DFT results

1. ordered SnS0.5Se0.5, atomically thin sheet: SevenNet-l3i5 (machine-learned potential) (remark: without LO-TO splitting) top optical phonon 227 cm⁻¹
2. SnTe2O6 (Pa-3): MACE-MPA-0 (machine-learned potential) (remark: without LO-TO splitting) top optical phonon 756 cm⁻¹
3. MoWS4 (P-6m2): DFT (LDA) (remark: without LO-TO splitting) top optical phonon 473 cm⁻¹
4. YScBN3 (P3m1): DFT (PBEsol) (remark: without LO-TO splitting) top optical phonon 703 cm⁻¹
5. MgIn2GeO6 (R3): SevenNet-l3i5 (machine-learned potential) (remark: without LO-TO splitting) top optical phonon 625 cm⁻¹
6. MgTiO3 (P4mm): SevenNet-l3i5+D3(BJ) (machine-learned potential) (remark: without LO-TO splitting) top optical phonon 821 cm⁻¹ [experiment: MgTiO3 (R-3): highest zone-centre phonon 714 cm⁻¹ (powder, 293 K, Raman spectroscopy)]
7. 1T-SnSe2 (P-3m1), (0001) plane strained biaxially by +2.4%: r²SCAN+rVV10 (remark: without LO-TO splitting) top optical phonon 239 cm⁻¹
8. ordered W0.5Mo0.5Te2, atomically thin sheet: PET-OMat-S (machine-learned potential) (remark: without LO-TO splitting) top optical phonon 281 cm⁻¹
9. BiCrO3 (R32), -1% uniaxial strain parallel to [0001]: PET-OMat-S (machine-learned potential) (remark: without LO-TO splitting) top optical phonon 588 cm⁻¹
10. PbCaHf2O6 (P4/mmm): DFT (PBEsol) (remark: without LO-TO splitting) top optical phonon 855 cm⁻¹
11. LiBiHfZrO6 (I-4): SevenNet-l3i5 (machine-learned potential) (remark: without LO-TO splitting) top optical phonon 793 cm⁻¹
12. SrSn2As2 (R-3m), (0001) plane strained biaxially by +0.8%: DFT (PBEsol) (remark: without LO-TO splitting) top optical phonon 185 cm⁻¹
13. PtIrNi2Si4 (Pm): MACE-MPA-0 (machine-learned potential) (remark: without LO-TO splitting) top optical phonon 390 cm⁻¹
14. cubic Laves phase NaPt2: DFT (PBE) (remark: without LO-TO splitting) top optical phonon 232 cm⁻¹
15. MoAs2 (I4/mmm): PBE+D3(BJ) (remark: without LO-TO splitting) top optical phonon 230 cm⁻¹
16. TaIrCoAl (P4mm): SevenNet-0 (machine-learned potential) (remark: without LO-TO splitting) top optical phonon 309 cm⁻¹